DFT results

CsRb4Br5 (space group I4/mmm) was studied in r2SCAN+D3(BJ), where its volume equals 42.1 Å³/atom. Cu3Ag3O2 (space group P1) was studied in HSE06, where its volume equals 13.3 Å³/atom. Within PET-OMAD-S (machine-learned potential), Mo3IrPt2 (space group P2/m) is found to have a volume of 14.8 Å³/atom. MgCdIr2Rh2Al2 (space group P-4m2) was studied in PBEsol, where its volume equals 14.3 Å³/atom. Ba6Sn3Al2In (space group Cm) was studied in PBEsol, where its volume equals 42.5 Å³/atom. Within HSE06, Cs2PbO2 (space group P-1) is found to have a volume of 29.6 Å³/atom. Within rev-vdW-DF2, V2CdBr6 (space group C2/m) is found to have a volume of 26.7 Å³/atom. W2S3 (space group P21/m) was studied in r²SCAN, where its volume equals 16.7 Å³/atom. CaZrAsPO8 (space group Cm) was studied in r2SCAN+rVV10, where its volume equals 13.4 Å³/atom. Within r2SCAN+SOC, V4Mo5 (space group I4/mmm) is found to have a volume of 14.5 Å³/atom. Measurements on Zr3N4 (I-43d) find a volume of 10.94 Å³/atom (diffraction). Within PBEsol, c-trizirconium tetranitride is found to have a volume of 10.7 Å³/atom. Within PBEsol+U, BaSrCrNbO6 (space group F-43m) (remark: not the ground state) is found to have a volume of 12.6 Å³/atom. Ru2Pt2NiAl5 (space group P4/mmm) was studied in MACE-MPA-0 (machine-learned potential), where its volume equals 13.6 Å³/atom. Within PBEsol, K2PtI4 (space group P4/mmm) is found to have a volume of 41.0 Å³/atom. Within r²SCAN, Hf2ScPt2Ag3 (space group Amm2) is found to have a volume of 18.9 Å³/atom. K2Pt (space group Fm-3m) was studied in PET-MAD-S 1.6 (machine-learned potential), where its volume equals 35.6 Å³/atom. Within r2SCAN+rVV10, NbTiS2Se2 (space group C2/m) is found to have a volume of 20.5 Å³/atom. TaNb11 (space group Immm) was studied in r²SCAN, where its volume equals 18.0 Å³/atom. Within r²SCAN, Pd2Au3Sn2 (space group C2/m) is found to have a volume of 18.3 Å³/atom. Within HSE06+D3, V2SeS3N6Cl4 (space group P1) is found to have a volume of 19.8 Å³/atom. Within PBEsol, Y5Pt4 (space group C2/m) is found to have a volume of 23.3 Å³/atom. SrMgHfPt2 (space group I-4m2) was studied in r²SCAN, where its volume equals 22.5 Å³/atom. Ti4C3O (space group Pm-3m) was studied in r²SCAN, where its volume equals 10.0 Å³/atom. Ti2MoC3 (space group Pnma) was studied in PBEsol, where its volume equals 9.9 Å³/atom. ZrTiNi4Al2 (space group P4/mmm) was studied in PBEsol, where its volume equals 13.1 Å³/atom. Within EAM (force field), Fe2Pt2Cu5Ni (space group Pm) is found to have a volume of 12.1 Å³/atom. orthorhombic EuCrO3 was studied in CHGNet 0.3.0 (machine-learned potential) (remark: not the ground state), where its volume equals 11.8 Å³/atom. In experiments on Ta (P-421m), the volume is 18.34 Å³/atom (diffraction). Ta (space group Fd-3m) was studied in r²SCAN, where its volume equals 18.6 Å³/atom. TaW3 (space group Immm) was studied in r²SCAN, where its volume equals 16.3 Å³/atom. Within vdW-DF2, Sr2SbBr (space group I41/amd) is found to have a volume of 38.3 Å³/atom. Within HSE06, Mg4SnTe2Se3 (space group Cm) is found to have a volume of 30.4 Å³/atom. Within PBEsol, SrAuP (space group P-6m2) is found to have a volume of 22.6 Å³/atom.